Calculated properties

ordered Mg1.5Zn0.5PbS2Se [P1], biaxial ε∥ = +0.75%, (001) plane / HSE06 / volume per atom 27 Å³ per atom
AsFe3 [Pm-3n] / PBEsol / electronic density of states near the Fermi level (within about 0.2 eV) 0.663 states/eV per atom / spin polarization ratio near the Fermi energy -32.84 % / polycrystalline shear modulus in the Voigt-Reuss-Hill approximation 82.64 GPa / modulus of elasticity (Hill average) 215.6 GPa / C11 363.8 GPa / C12 93.55 GPa
Ti3TaC2N2 [R-3m] / r²SCAN (remark: doubtful: it includes the strain energy of another functional's geometry) / formation energy from the elements -1.4 eV/atom
3R-silver indium oxide, biaxial ε∥ = -1%, (11-20) plane / PET-OMAD-S+D3(BJ) (machine-learned potential) / strain-induced change in total energy 2.405 meV/atom / mean in-plane normal stress in the tension-positive convention -2.688 GPa
AuS3SnY [Cmcm], biaxial ε∥ = +0.75%, (001) plane / r²SCAN / longest Au bond length in the first coordination shell 2.327 Å / ε⊥ (normal to the (001) plane) -0.287 %
Ag3Co3CuIr [P-4m2] / PET-OMat-S (machine-learned potential) / lowest zone-centre optic mode frequency (negative when imaginary) 75.20 1/cm
C3H5N5 [P21/c], pressurized to 2 GPa / PET-OMat-S+D3(BJ) (machine-learned potential) / volume per atom 8 Å³ per atom [measured: C3H5N5 (P21/c) at ambient pressure: volume 9.31 Å³/atom (295 K, diffraction)]
Sn3Ge2Si7 [P3m1], +2% biaxial strain in the (11-20) plane, other dimensions held / HSE06 / calculated smallest direct gap 0.504 eV
KLiMnO2 [C2/m], moments aligned ferromagnetically / PBEsol (remark: doubtful: the gap is so narrow that the bands may be inverted) / average electron effective mass 0.35 m_e
AlIr2V [Fm-3m], using the Mn2VAl cell parameters / PBEsol / net magnetization 0.4 μ_B/atom
AlBi3Ni12 [P4/mmm] / r²SCAN / ρ 10.92 g/cm^3 / avg. NN distance rNN 2.577 Å / lattice parameter a 3.743 Å / lattice parameter c 14.74 Å / mean distance d_avg of the 12 nearest atoms from the Bi site 2.668 Å
C2LiN3 [Cmcm] / LDA / formation energy from the elements -0.2 eV/atom